First-principles data

Compound & Symmetry & Case & measured & Theory & Remark & Computed Eg^dir [eV] \\
\hline
YGaN₂ & No. 115 & +1.5% biaxial strain in the (110) plane & - & HSE06@PBE & - & 2.886 \\
SrGaGeH & No. 156 & - & - & GLLB-SC & - & 1.112 \\
ordered Cd₀.₅Mg₀.₅Te & No. 160 & - & - & HSE06@PBE & - & 2.100 \\
otavite (CdCO₃) & - & - & - & TASK & - & 5.686 \\
FeSi-type RuSi & No. 198 & - & band gap 0.31 eV (activated resistivity) & DFT (LDA) & - & 0.313 \\
TlO4Cl & F-43m & - & - & GW (G0W0@PBE) & - & 7.189 \\
AlBPSb & No. 156 & at 3 GPa & - & PBEsol+D3(BJ) & - & 1.216 \\
nitratine (NaNO3) & R-3c & at 2.5 GPa & - & HSE06@PBE & - & 5.567 \\
C & Fd-3m & - & smallest direct gap 7.5 eV (diamond, approximate) & DFT (r2SCAN) & - & 5.895 \\
rhombohedral Al₄C₃ & - & at 4 GPa & - & DFT (LDA) & - & 2.094 \\
NaInO₂ & No. 166 & -2.25% uniaxial strain along [0001] & unstrained NaInO2 (rhombohedral delafossite, R-3m): band gap 3.9 eV (powder, diffuse reflectance spectroscopy) & HSE06@PBE & - & 3.684 \\
cubic CdF₂ & - & -2% uniaxial strain along [001] & unstrained CdF2 (Fm-3m): smallest direct gap 8.7 eV & DFT-PBE & - & 3.429 \\
rocksalt PbSe & - & at 2 GPa & PbSe (rocksalt, Fm-3m) at ambient pressure: smallest direct gap 0.29 eV (300 K, direct) & GW (G0W0@PBE) & - & 0.213 \\
ScY₂GaN₄ & No. 166 & - & - & DFT-PBEsol & - & 1.344 \\
ScAuSi & No. 216 & - & - & DFT-PBEsol & - & 1.612 \\
TiSiC₂ & No. 156 & +1.5% uniaxial strain along [11-20] & - & MS2 & doubtful: the k-points may have missed a band edge, or a crossing of bands & 1.257 \\
ordered Si₀.₅Ge₀.₂₅Sn₀.₂₅ & No. 115 & +2% biaxial strain in the (001) plane, other dimensions held & - & DFT-PBEsol & doubtful: the gap is so narrow that the bands may be crossed or inverted & 0.068 \\
ZrPtSi & No. 216 & - & - & hybrid DFT (HSE06) & - & 2.544 \\
BeCdSSe & No. 156 & -2.4% biaxial strain in the (0001) plane & - & SCAN & - & 1.148 \\
ordered Ga₀.₅Al₀.₅N & No. 123 & +2.4% biaxial strain in the (001) plane, other dimensions held & - & PBEsol+D3 & - & 1.597 \\
zincblende BP & - & -2% uniaxial strain along [111] & BP (F-43m): smallest direct gap 4.25 eV (film, photo- and electroreflectance) & hybrid DFT (HSE06) & - & 4.147 \\
CdZn₂SSe₂ & No. 119 & - & - & DFT-PBEsol & - & 1.022 \\
antifluorite Li2Se & Fm-3m & at 3 GPa & - & DFT-PBE & - & 3.855 \\
rosiaite-type PbSb₂O₆ & - & - & - & HSE03 & - & 3.347 \\
ordered Cd₀.₅Zn₀.₅Te & No. 160 & - & - & DFT-PBEsol & - & 0.707 \\
T2-MgAl2C2 & P-3m1 & +1.6% biaxial strain in the (11-20) plane, other dimensions held & - & PBE+D3(BJ) & - & 2.929 \\
cubic BAs & F-43m & -1.5% biaxial strain in the (001) plane & unstrained BAs (F-43m): smallest direct gap 4.12 eV (298 K, ellipsometry) & DFT-PBE & - & 3.174 \\
zincblende CdS & No. 216 & +2% biaxial strain in the (111) plane, other dimensions held & unstrained CdS (zincblende, F-43m): band gap 2.4 eV (300 K, direct) & PBE0 & - & 2.701 \\
ScGaN2 & P-4m2 & on the lattice of ScAlN2 & - & GW (G0W0@PBE) & - & 3.999 \\
ordered Mg₀.₅Zn₀.₅O & No. 156 & +1.5% biaxial strain in the (0001) plane, other dimensions held & Mg0.5Zn0.5O (alloy, P63mc): band gap 4.5 eV (film) & HSE06@PBE & - & 3.497 \\
half-Heusler TiPtGe & - & - & - & rSCAN & - & 1.951 \\
wurtzite GaN & P63mc & -3% uniaxial strain along [0001] & unstrained GaN (P63mc): band gap 3.4 eV (bulk) & GW (G0W0@PBE) & - & 3.178 \\